When PbGeBi2 in R3m, #160 is calculated with PET-MAD-S 1.6 (machine-learned potential) (remark: doubtful: it relaxed to a cell whose proportions differ from the given one's by over 8%), the compression modulus is 32 GPa.

We ran DFT (PBEsol) on GeZrO3 in Pm-3m, #221 and found that its compression modulus is 171 GPa.

We ran DFT (PBE) on WN in P63mc, #186 and found that its compression modulus is 301 GPa. Experiment gives WN (P-6m2) a bulk modulus of 342 GPa (powder, hydrostatic volume compression).

We ran rVV10 on NbWS4 in P-6m2 and found that its compression modulus is 57 GPa.

We ran PET-OMAD-S (machine-learned potential) on HfAlC2 in P4/mmm and found that its compression modulus is 212 GPa.

We ran PET-MAD-S 1.6 (machine-learned potential) on CuGa2GeN4 in P-6m2, #187 and found that its compression modulus is 194 GPa.

We ran MACE-MPA-0 (machine-learned potential) on Hf5ZrN6 in P-6m2, #187 and found that its compression modulus is 263 GPa.

When MnFeCo6 in P4/mmm is calculated with PET-OMat-S (machine-learned potential), the compression modulus is 92 GPa.

We ran MACE-MPA-0 (machine-learned potential) on TaNb2P3 in Cmmm and found that its compression modulus is 204 GPa.

When Zr3GeO8 in C2/m, #12 is calculated with rigid-ion Morse (force field), the compression modulus is 262 GPa.

When Y2Pd2BiSb in R3m, #160 is calculated with PET-OMat-S (machine-learned potential), the compression modulus is 82 GPa.

We ran DFT (PBEsol) on Cu3GaN in Pm-3m and found that its compression modulus is 142 GPa.

We ran rVV10 on WTaSe4 in P-3m1, #164 (lattice fixed to that of WTaS4) and found that its compression modulus is 103 GPa.

We ran DFT (PBE) on RuSi in P213, #198 (lattice fixed to that of CoSi) and found that its compression modulus is 522 GPa.

When Mn2CuNiIn8 in P422 is calculated with MACE-MPA-0 (machine-learned potential), the compression modulus is 57 GPa.

We ran MACE-MPA-0 (machine-learned potential) on Mo3CrN4 in P-3m1, #164 and found that its compression modulus is 412 GPa.